First-principles data

We ran HSE06 hybrid DFT on cubic scandium vanadium oxide Sc2V2O7 in Fd-3m and found that its calculated band gap is 2.14 eV.
When trigonal Hf19C11P5S4 in P3m1 is calculated with r2SCAN meta-GGA, the calculated band gap is 0.00 eV.
We ran r2SCAN meta-GGA on YBiAlRhO6 in P-1 and found that its calculated band gap is 1.92 eV.
We ran HSE06 with spin-orbit coupling on monoclinic mercury zinc telluride HgZn2Te3 in Cc and found that its calculated band gap is 1.13 eV.
We ran r2SCAN meta-GGA on trigonal Tc3CO in P-3m1 and found that its calculated band gap is 0.00 eV.
When triclinic AlLiCs2AsP in P-1 is calculated with HSE06 hybrid DFT, the calculated band gap is 2.26 eV.
When tetragonal scandium telluride ScTe4 in P4/mcc is calculated with r2SCAN+rVV10, the calculated band gap is 0.00 eV.
We ran HSE06 hybrid DFT on hexagonal TcCs2O3F3 in P6_3mc and found that its calculated band gap is 4.63 eV.
We ran r2SCAN meta-GGA on orthorhombic scandium nickel phosphide ScNiP in Pnma and found that its calculated band gap is 0.00 eV.
When rhombohedral Ga2Co2GeSb in R3m is calculated with DFT (PBEsol), the calculated band gap is 0.00 eV.
We ran r2SCAN meta-GGA on trigonal titanium gold carbide Ti3Au2C2 in P-3m1 and found that its calculated band gap is 0.00 eV.
We ran r2SCAN meta-GGA on rhombohedral CuNO3 in R-3c and found that its calculated band gap is 0.49 eV.
When BaHfV2O8 in C2/m is calculated with HSE06 hybrid DFT, the calculated band gap is 4.67 eV.
When tetragonal ordered MgTe0.75Se0.25 in I-42m is calculated with G0W0 with spin-orbit coupling, the calculated band gap is 3.79 eV.
We ran HSE06 hybrid DFT on monoclinic Ga6In9TlK2O24 in C2/m and found that its calculated band gap is 2.48 eV.
We ran HSE06 hybrid DFT on tetragonal Ge3Se4Br4 in P-42m and found that its calculated band gap is 2.31 eV.
When tetragonal Al2ZnSiN4 in I-42m is calculated with HSE06 hybrid DFT, the calculated band gap is 4.52 eV.
We ran HSE06 hybrid DFT on orthorhombic TiZn2ON2 in Cmc2_1 and found that its calculated band gap is 2.46 eV.
When tetragonal yttrium cobalt carbide YCoC2 in P4_1 is calculated with r2SCAN meta-GGA, the calculated band gap is 0.00 eV.
We ran HSE06 hybrid DFT on monoclinic Al2Si2O7 in C2/m and found that its calculated band gap is 7.35 eV.
When triclinic copper hafnium iodide Cu2HfI6 in P-1 is calculated with DD-r2SCANH with spin-orbit coupling, the calculated band gap is 2.46 eV.
We ran GW (G0W0 from r2SCAN) on monoclinic ordered Mg0.75Zn1.25PtO4 in Cm (start: r²SCAN) and found that its calculated band gap is 3.06 eV.
When cubic ScMnCo2 intermetallic in Fm-3m is calculated with r2SCAN meta-GGA, the calculated band gap is 0.00 eV.
We ran r2SCAN meta-GGA on trigonal Sn4Ir5Po2 in P-3m1 and found that its calculated band gap is 0.00 eV.
When MgZnBe2Te4 in C2221 is calculated with HSE06 hybrid DFT, the calculated band gap is 2.69 eV.
When triclinic As4S29 in P1 is calculated with HSE06 hybrid DFT, the calculated band gap is 3.19 eV.
When rhombohedral strontium praseodymium oxide Sr2Pr2O5 in R-3m is calculated with HSE06 hybrid DFT (remark: 4f levels left out), the calculated band gap is 5.06 eV.
When hexagonal cobalt molybdenum nitride CoMoN2 in P6_3/mmc is calculated with r2SCAN meta-GGA, the calculated band gap is 0.00 eV.
We ran r2SCAN meta-GGA on ferroelectric TaLiO3 and found that its calculated band gap is 4.31 eV. As measured, it has a band gap of 4.8 eV (powder, UV-vis diffuse reflectance).
When CsSc18C9 in P-31m is calculated with r2SCAN meta-GGA, the calculated band gap is 0.00 eV.
We ran HSE06 hybrid DFT on Ga23Sn2As11P12 in P3m1 and found that its calculated band gap is 0.25 eV.
When Li6Ir7Te14 in P-3m1 is calculated with r2SCAN+D4, the calculated band gap is 0.00 eV.